Crystal & Symmetry & Case & Method & Remark & Result & experiment \\
\hline
SrCaCr2Bi4 & P4mm & - & PBE & not the ground state & formation energy per atom -0.2 eV atom⁻¹ & - \\
strontium calcium titanium oxide SrCaTi2O6 & P4mm, #99 & - & r2SCAN & - & unit-cell parameter a 3.883 angstrom; lattice parameter c 7.795 angstrom; volumetric mass density 4.512 g/cm3; average nearest-neighbor distance 2.067 angstrom & - \\
Ge3 Si1 & R3m, #160 & biaxially strained by -0.75% in the (0001) plane & PET-OMat-S (machine-learned potential) & without LO-TO splitting & highest Γ-point phonon frequency 387 1/cm & - \\
orthorhombic NiGe & Pnma, #62 & - & PBEsol & - & formation energy per atom -0.4 eV atom⁻¹ & - \\
tantalum phosphide TaP & P-6m2, #187 & - & rSCAN & - & atomic volume 16 A^3/atom & - \\
B2 ScAg & Pm-3m, #221 & - & rev-vdW-DF2 & - & atomic volume 20 A^3/atom & volume = 19.86 Å³/atom (diffraction) \\
As1 Ga5 Sb4 & I-4m2, #119 & - & rSCAN & - & atomic volume 28 A^3/atom & - \\
AlB2-type TiB2 & P6/mmm & - & PBEsol & - & formation energy per atom -1.1 eV atom⁻¹ & formation enthalpy = -304.2 kJ/mol, or -1.051 eV/atom (298 K, nitrogen equilibrium measurements) \\
barium zirconium lead oxide Ba3ZrPb2O9 & P-3m1, #164 & - & r2SCAN & - & atomic volume 15 A^3/atom & - \\
orthorhombic NaTaO3 & Pnma, #62 & uniaxially strained by +2% along [001] & PBE & - & theoretical direct band gap 2.538 eV & unstrained NaTaO3 (orthorhombic, Pnma): band gap = 4.1 eV (direct) \\
Al4 S1 Se2 Te1 & P3m1, #156 & - & LDA & - & conduction-band effective mass 0.45 m_e & - \\
vanadium hafnium niobium carbide VHf2NbC4 & Pmmm, #47 & biaxially strained by -2% in the (001) plane & MACE-MPA-0 (machine-learned potential) & - & atomic volume 11 A^3/atom & - \\
2H β-GaSe & - & biaxially strained by +2.4% in the (0001) plane & PBE+D3(BJ) & - & unit-cell parameter a 3.868 angstrom; lattice parameter c 15.74 angstrom; volumetric mass density 4.841 g/cm3; average nearest-neighbor distance 2.481 angstrom; shortest Ga nearest-neighbour distance 2.455 angstrom; maximum first-shell Ga–neighbour separation r_max 2.508 angstrom & unstrained GaSe (hexagonal, P63/mmc): density = 5.03 g/cm³; unstrained GaSe (β (GaS type), P63/mmc): a = 3.755 Å (β assignment uncertain) \\
Al2 Ga1 N1 P2 & I-4m2, #119 & - & PBE & - & volumetric mass density 3.300 g/cm3; average nearest-neighbor distance 2.177 angstrom; unit-cell parameter a 3.664 angstrom; lattice parameter c 14.96 angstrom; average Ga-site bond length (4 nearest neighbors) 2.324 angstrom & - \\
Ni4GeSi3 & Pm & - & optB86b-vdW & - & density of states N(E) averaged over approximately E_F ± 0.2 eV 0.298 states/eV per atom & - \\
wurtzite AlSb & P63mc & +1.5% biaxial strain in the (0001) plane & PBE0 & - & theoretical VBM–CBM gap 2.0 eV & unstrained AlSb (F-43m): band gap = 1.63 eV (300 K) \\